Computed values

1. orthorhombic strontium carbonate (No. 62): DFT-PBE density ρ 3.285 g/cm3, mean nearest-neighbour distance 1.543 Å, lattice parameter along the a axis 7.133 Å, b 9.007 Å, c-axis lattice parameter 4.645 Å, average Sr-site bond length (6 nearest neighbors) 2.549 Å [measured: density 3.75 g/cm³ (strontianite, given as specific gravity), a = 6.027, b = 5.107, c = 8.414 Å (diffraction, on the paper's own axes)]
2. trigonal Al2PAs (No. 156), +3% [0001] uniaxial strain, lateral dimensions fixed: DFT (LDA) direction-averaged hole mass mh (harmonic mean) 0.330 m_0, strain energy Es 9.194 meV atom⁻¹, uniaxial normal stress (compression negative) 4.564 GPa
3. tetragonal InAlP2 (No. 115): DFT-PBE conduction-band effective mass 0.15 m_0
4. dhcp palladium (No. 194), initial structure: P63/mmc: PET-OMAD-S (machine-learned potential) GH 31.94 GPa, aggregate Young's modulus Y (VRH) 90.95 GPa, E − E_fcc 14.20 meV atom⁻¹ [measured: Pd (Fm-3m): shear modulus 44.1 GPa (polycrystal, 293 K), Young's modulus 123 GPa (polycrystal, conventional grain size)]
5. rhombohedral Li2NbAsO6 (No. 146), uniaxially strained by +1.5% along [0001]: PET-OMat-S+D3(BJ) (machine-learned potential) V/N 10.4 A^3/atom
6. monoclinic Ge2ScSbTe5 (No. 8): PET-OMat-S (machine-learned potential) V/N 31.3 A^3/atom
7. beta-tin(II) sulfide: r2SCAN+rVV10 density ρ 5.235 g/cm3, mean nearest-neighbour distance 2.575 Å, lattice parameter along the a axis 4.067 Å, b 11.57 Å, c-axis lattice parameter 4.067 Å, d_min(Sn–any atom) 2.575 Å [measured: SnS (orthorhombic, Pnma): density 5.2 g/cm³]
8. gallium(II) sulfide, two-dimensional structure, +1.2% in-plane biaxial strain: DFT-r2SCAN strain energy Es 2.659 meV atom⁻¹, average in-plane stress σ2D (+ tensile, − compressive) 1.343 N/m
9. Pb2SSe (P4/mmm), +2% uniaxial strain along [001]: WC frequency of the lowest Γ-point optical mode (negative values denote imaginary frequencies) -36.83 cm⁻¹
10. orthorhombic Ga2AlAsSb2 (No. 44), biaxially strained by -1% in the (001) plane: PET-MAD-S 1.6 (machine-learned potential) strain energy Es 1.416 meV atom⁻¹, average in-plane stress (tensile positive) -0.874 GPa
11. cubic titanium monophosphide (No. 225): DFT-PBEsol V/N 15.0 A^3/atom
12. YZn3PAs2 (P-6m2), +0.75% biaxial strain in the (11-20) plane: DFT (LDA) strain energy Es 0.843 meV atom⁻¹, average in-plane stress (tensile positive) 0.808 GPa